Crystal  Symmetry  System  experiment  Method  Remark  Result
hexagonal Hg3Th  P63/mmc  -  a = 6.716, c = 4.902 Å (diffraction)  DFT (r2SCAN)  -  lattice constant a 6.799 Å; lattice constant c 4.971 Å
tetragonal In3PdSc4  P4/mmm  -  -  AM05  -  density of states within about 0.4 eV of the Fermi level 0.805 states/eV per atom
WMo4S4Se6  -  Te substituting for Se (site 1 of 6) in a sheet, 1 in 12  -  optB86b-vdW  doubtful  electron affinity 4.1 eV
hexagonal AmCl3  P63/m  (0001) surface, film thickness 8.2 Å  -  hybrid DFT (HSE06)  -  ionization potential 7.6 eV
CeSi  Pnma  -  band gap = 0 eV (FeB type, a metal, no gap)  DFT (PBEsol)  -  theoretical band gap 0.0 eV
ScHfPd4Ga2  P-6m2  neutral O interstitial, 32-atom cell, from the pure elements  -  DFT (PBEsol)  -  formation energy -2.6 eV
monoclinic NbTlOF4  C2  -  -  DD-RSH-CAM  -  theoretical widest gap near the Fermi level 6.776 eV; theoretical gap between filled and empty levels 6.776 eV
tetragonal TaCu2LiSe4  P-42m  As substitutional on Se, 1 in every 16 substituted  -  DFT-LDA  -  net spin moment of the cell 0.931 μB; largest spin moment on one atom 0.300 μB
monoclinic Al2GaN3  Cc  (010) surface, film thickness 14.1 Å  -  DFT (r2SCAN)  -  surface energy 2.3 J/m2
cubic PbS2  Pa-3  Al substitutional on Pb, 1 in every 16 substituted  -  MS2  doubtful: it includes the strain energy of another functional's geometry  substitution energy -0.3 eV
rhombohedral NiFe4  R-3m  (0001) surface, film thickness 10.0 Å  -  r²SCAN+rVV10  -  magnetic moment 2.5 μB/atom
YLi3As2  -  thin (10-10)-oriented layer, ≈11-Å-thick layer with the outermost Li substituted by Ag, indices in the ordered crystal's lattice basis  -  HLE16  -  ionization potential 5.4 eV
ZnHfN2  I-42d  -  -  DFT (r2SCAN)  -  lattice constant a 4.701 Å; lattice constant c 9.727 Å
hexagonal AlCo3  P-6m2  (11-20) surface, film thickness 6.4 Å  -  PBEsol+DMFT  -  largest lasting moment of a d shell in the paramagnet 1.454 μB; largest instantaneous moment of a d shell 1.823 μB; mass enhancement of the quasiparticles 2.768
hexagonal Pt  P63/mmc  (10-11) surface, film thickness 8.6 Å  Pt (fcc, Fm-3m): work function = 5.65 eV (298 K)  DFT (r2SCAN)  -  work function 5.6 eV
triclinic Hg5CdS6  P1  neutral Hg on the S site (next to 2 Hg), 24-atom cell, chemical potentials of the pure elements  -  r²SCAN+D4  -  formation energy 1.9 eV